Computed values

Task: estimate the DFT-PBE result for fcc Rh.
Answer: electronic density of states near the Fermi level (within about 0.2 eV) 1.363 states/eV per atom, ⟨vF⟩ 5.872 10⁵ m/s, G_VRH 153.3 GPa, isotropic Young's modulus in the Voigt–Reuss–Hill (VRH) scheme 383.9 GPa, second-order elastic constant C11 411.9 GPa and second-order elastic constant C12 180.8 GPa
In experiments on it, the shear modulus is 147 GPa (fcc, 298 K, annealed), the Young's modulus is 378.93 GPa (polycrystal, 298 K), the C11 is 412.6 GPa (single crystal, 300 K) and the C12 is 194 GPa (fcc, 300 K).

Task: estimate the PBE+D3(BJ) result for VSnS3Se (space group No. 156).
Answer: electronic density of states near the Fermi level (within about 0.2 eV) 0.415 states/eV per atom, spin polarization near the Fermi level 73.76 % and maximum spin magnetic moment on a single atom 1.152 μB

Q: What does PW91 give for LaAuAl3 (space group No. 107) (at 6 GPa)?
A: The electronic density of states near the Fermi level (within about 0.2 eV) is 0.245 states/eV per atom.

Task: estimate the LAK result for TaSiCSn (space group No. 25) (at 5 GPa).
Answer: electronic density of states near the Fermi level (within about 0.2 eV) 0.470 states/eV per atom

Q: What does DFT (r2SCAN) give for L12 TaIr3 (space group Pm-3m) (+1.5% biaxial strain in the (001) plane)?
A: The electronic density of states near the Fermi level (within about 0.2 eV) is 0.327 states/eV per atom, the ⟨vF⟩ is 6.444 10⁵ m/s, the strain energy Es is 12.21 meV/atom and the direction-averaged in-plane stress σip (positive for tension) is 8.573 GPa.

Task: estimate the DFT-PBE result for CsGe (space group No. 63).
Answer: electronic density of states near the Fermi level (within about 0.2 eV) 0.622 states/eV per atom

Q: What does DFT-PBEsol give for TaWS4 (space group No. 187)?
A: The electronic density of states near the Fermi level (within about 0.2 eV) is 0.386 states/eV per atom.

Task: estimate the DFT (r2SCAN) result for Ti3W3Ir2 (space group No. 25) (-1.2% biaxial strain parallel to (001)).
Answer: electronic density of states near the Fermi level (within about 0.2 eV) 0.572 states/eV per atom, strain energy Es 8.293 meV/atom and direction-averaged in-plane stress σip (positive for tension) -7.052 GPa

Task: estimate the rSCAN result for ordered Zr0.5Ti0.5N (space group No. 123).
Answer: electronic density of states near the Fermi level (within about 0.2 eV) 0.421 states/eV per atom and ⟨vF⟩ 7.230 10⁵ m/s

Task: estimate the revTPSS result for TaW4Ru3 (space group Cmmm) (on the lattice of TaW4Mo3).
Answer: electronic density of states near the Fermi level (within about 0.2 eV) 1.217 states/eV per atom

Q: What does DFT (LDA) give for CaCdMn2Bi4 (space group Pmm2)?
A: The electronic density of states near the Fermi level (within about 0.2 eV) is 0.616 states/eV per atom, the spin polarization near the Fermi level is 2.88 % and the maximum spin magnetic moment on a single atom is 3.340 μB.

Q: What does DFT (r2SCAN) give for CeLaCo2Si2 (space group No. 99) (+1% biaxial strain parallel to (001)) (remark: doubtful)?
A: The electronic density of states near the Fermi level (within about 0.2 eV) is 0.684 states/eV per atom, the spin polarization near the Fermi level is -22.28 % and the maximum spin magnetic moment on a single atom is 0.867 μB.

Task: estimate the DFT-PBEsol result for MnVAs2Br2 (space group Pm) (at 1 GPa).
Answer: electronic density of states near the Fermi level (within about 0.2 eV) 0.499 states/eV per atom, spin polarization near the Fermi level -8.24 % and maximum spin magnetic moment on a single atom 2.797 μB

Q: What does r²SCAN+rVV10 give for FePdCo2 (space group No. 139)?
A: The electronic density of states near the Fermi level (within about 0.2 eV) is 0.727 states/eV per atom, the ⟨vF⟩ is 3.959 10⁵ m/s, the spin polarization near the Fermi level is -63.82 % and the maximum spin magnetic moment on a single atom is 3.041 μB.

Q: What does revPBE give for SnSSe (space group No. 187) (lattice fixed to that of WSSe)?
A: The electronic density of states near the Fermi level (within about 0.2 eV) is 0.461 states/eV per atom.

Task: estimate the rev-vdW-DF2 result for W3TiSi5 (space group Cm).
Answer: electronic density of states near the Fermi level (within about 0.2 eV) 0.228 states/eV per atom